Computed values

formula  space group  functional  V/N [Å³/atom]  experiment
Mg2SnI6  C2/m  r²SCAN+rVV10  37  -
δ-vanadyl phosphate  -  DFT (r2SCAN)  13  VO(PO4) (Pnma): volume 11.87 Å³/atom (diffraction)
NaInGe2Cl6  C2/c  r²SCAN+rVV10  28  -
Sr2MnIr4Ge3  P-4m2  DFT (r2SCAN)  19  -
Na2NdAcTe4  #10  r²SCAN+rVV10  35  -
Ba2Pd(AsO4)2  #12  DFT (r2SCAN)  18  -
V2GaN  R-3m  DFT (r2SCAN)  12  -
BaEuI2F2  P4mm  r²SCAN+rVV10  27  -